DFT results

When SiNbAlC (P-3m1) is calculated with PBE (remark: doubtful: it includes the strain energy of another functional's geometry), the enthalpy of formation is -0.02 eV atom⁻¹. We ran LDA on NbW3S7Se (Pm) (under biaxial strain of +2% in the (001) plane) and found that its ΔE vs. the undeformed cell is 12.33 meV atom⁻¹ and its mean in-plane normal stress in the tension-positive convention is 5.448 GPa. We ran revPBE on L12 PdCu3 (Pm-3m) (-4.5% biaxial strain in (001), no Poisson relaxation) and found that its N(E) within ~0.2 eV of EF is 0.339 states/eV per atom and its avg. Fermi velocity vF is 7.491 10⁵ m/s. When KZnP (P63/mmc) is calculated with GW (G0W0@PBEsol), the calculated lowest direct band-gap energy E_dir is 1.450 eV. We ran PBE on a 2D sheet of LaZrBr2 (under an in-plane biaxial strain of +1.2%) (remark: doubtful) and found that its workfunction is 4.23 eV. We ran r2SCAN on Sc2AlN3 (Immm) and found that its bulk modulus is 225 GPa. When Nb2RuCo3 (P63/mmc) is calculated with SCAN, the N(E) within ~0.4 eV of EF is 1.121 states/eV per atom, the spin polarisation near the Fermi level is -13.12 % and the maximum local spin moment is 1.489 μ_B. When RhCoPt2 (C2/m) (+2% uniaxial deformation along [001]) is calculated with LDA, the magnetic moment per atom is 0.65 Bohr magnetons per atom. When InGa2Bi3 (P3m1) is calculated with PBE, the enthalpy of formation is 0.02 eV atom⁻¹. We ran r2SCAN on CaBe3O4 (P-62c) and found that its calculated energy gap is 4.44 eV. When Sb2S3 (Pnma) (+1.5% uniaxial deformation along [010]) is calculated with PBE0, the calculated energy gap is 2.45 eV. Experiment gives unstrained Sb2S3 (stibnite, Pnma) a band gap of 1.72 eV. We ran PBEsol on cubic Co3O4 (P = 1.5 GPa) and found that its calculated energy gap is 0.18 eV. When WMoSe2Te2 (P3m1) (+2.25% biaxial strain in (0001), no Poisson relaxation) is calculated with rVV10, the frequency of the lowest Γ-point optical mode (negative values denote imaginary frequencies) is 12.67 cm^-1. When CrTaO4 (Cmmm) (under biaxial strain of -1% in the (001) plane) is calculated with r2SCAN, the maximum local spin moment is 2.858 μ_B. When GdB6 (Pm-3m) is calculated with r2SCAN, the c44 is 57.49 GPa and the maximum local spin moment is 6.922 μ_B. Measurements on it find a C44 of 42 GPa (single crystal, 200 K, ultrasonic) and an ordered moment of 6.9 μB (for Gd, neutron diffraction). We ran PBE on LaYCr2O6 (R3) (P = 5 GPa) and found that its unit-cell parameter a is 5.466 Å, its c-axis length is 13.05 Å, its theoretical density is 6.310 g/cm3 and its average nearest-neighbor distance is 2.029 Å. When tetragonal perovskite SrSnO3 is calculated with PBEsol+D3(BJ), the energy difference ΔE with respect to the Imma phase is 4.51 meV atom⁻¹. When HfSiGe2 (P-4m2) is calculated with PET-OMat-S (machine-learned potential) (remark: without LO-TO splitting), the highest phonon wavenumber at q = 0 (without LO–TO splitting) is 336 cm^-1. We ran PBE on HgCd4Te5 (I-4) and found that its hole conductivity effective mass (directional harmonic mean) is 0.097 m0. When AlGa3O6 (Cm) (under biaxial strain of +2% in the (010) plane) is calculated with TPSS, the hole conductivity effective mass (directional harmonic mean) is 3.382 m0. We ran PBE on orthorhombic tridymite (SiO2) (C2221) (under biaxial strain of +2% in the (001) plane) (remark: doubtful) and found that its hole conductivity effective mass (directional harmonic mean) is 2.680 m0. When Cs2ClBr (C2/m) (under biaxial strain of +1.6% in the (001) plane) is calculated with PBE, the mean atomic volume is 48.2 Å^3/atom. When MoReS4 (Pm) is calculated with PBE+D3(BJ), the mean atomic volume is 17.0 Å^3/atom. When Fe4Co3Pd (P4/mmm) (P4/mmm-ordered, unlike-pair fraction 33%) is calculated with PBE (remark: doubtful: it includes the strain energy of another functional's geometry), the configurational energy (Im-3m ordering taken as zero) is -30.18 meV atom⁻¹. We ran PBE on TiV (Pm-3m) (remark: doubtful) and found that its calculated energy gap is 0.00 eV. When RuCoSi4 (P4/mmm) is calculated with SevenNet-0 (machine-learned potential), the c11 is 136.9 GPa, the c12 is 166.0 GPa, the c13 is 162.6 GPa, the c33 is 256.8 GPa and the c44 is 37.04 GPa. When Rh3Pb2Se2 (R-3m) (P = 4 GPa) is calculated with PBEsol, the unit-cell parameter a is 5.656 Å, the c-axis length is 14.20 Å, the theoretical density is 11.16 g/cm3, the average nearest-neighbor distance is 2.533 Å, the shortest Rh–neighbor distance in the first coordination shell is 2.405 Å and the maximum distance from Rh to its first-shell neighbors is 2.405 Å. Experimentally, Rh3Pb2Se2 (R-3m) at ambient pressure has a = 5.721 Å (293 K, X-ray diffraction) and a density of 10.76 g/cm³ (calculated from X-ray cell). When a 2D sheet of WMoTe4 (under an in-plane biaxial strain of +2.4%) is calculated with r2SCAN, the EA is 4.15 eV. We ran PBEsol on FeNi7 (Fm-3m) and found that its N(E) within ~0.2 eV of EF is 1.219 states/eV per atom, its spin polarisation near the Fermi level is -74.91 % and its maximum local spin moment is 2.775 μ_B. We ran PBEsol on Co3C (Pnma) (-3.6% uniaxial strain along [100]) and found that its unit-cell parameter a is 4.702 Å, its cell length b is 6.648 Å, its c-axis length is 4.429 Å, its theoretical density is 9.060 g/cm3, its average nearest-neighbor distance is 1.906 Å and its shortest C–neighbor distance in the first coordination shell is 1.883 Å. In experiments on Co3C (Pnma), a = 4.993, b = 6.707, c = 4.444 Å (diffraction reference data, on the paper's own axes). In experiments on unstrained Co3C (Pnma), the density is 8.098 g/cm³ (X-ray). When VMoN2 (P-3m1) is calculated with r2SCAN (remark: doubtful: the cell's symmetry or starting geometry may have kept it from a lower structure), the enthalpy of formation is -0.88 eV atom⁻¹. We ran LDA on Ge4Sn (I-4m2) and found that its frequency of the lowest Γ-point optical mode (negative values denote imaginary frequencies) is 49.74 cm^-1.